At the GGA-PBE level, AgO [P2₁/c, No. 14] (-0.8% isotropic strain within the (001) plane) shows an E_strain of 0.556 meV atom⁻¹ and a direction-averaged in-plane stress σip (positive for tension) of -0.606 GPa.
At the GGA-PBEsol level, antifluorite Mg₂Ge [Fm3̄m, No. 225] shows a bulk modulus B of 53 GPa. Experiment gives it a bulk modulus of 54.6 GPa (single crystal, from measured single-crystal elastic constants).
At the LDA level, a sheet of InGaSe2 (+1.6% uniaxial strain in its plane, at right angles to a shortest lattice vector, other dimensions held) shows a theoretical VBM–CBM gap of 1.1 eV.
According to GGA-PBE, Ta₂NbSbO₁₀ [Pm, No. 6] has a volume of 14 Å^3/atom.
At the PET-OMat-S (machine-learned potential) level, Na₆LiAgS₄ [C2/m, No. 12] (-1% isotropic strain within the (010) plane) shows a volume of 23 Å^3/atom.
At the revPBE level, an atomically thin sheet of ZrSnTe₄ (in-plane εxx = εyy = +2%) shows a workfunction of 5.3 eV.
At the HSE06@PBE level, InSbSe2Te [R3m] (+2% biaxial strain in the (0001) plane) (remark: doubtful: the step to a band edge, which was taken from another method's bands, may not hold here) shows a theoretical minimum direct band gap of 0.390 eV.
At the GGA-PBE level, Dy₅Ni₂Sb [I4/mcm, No. 140] shows a volume of 24 Å^3/atom.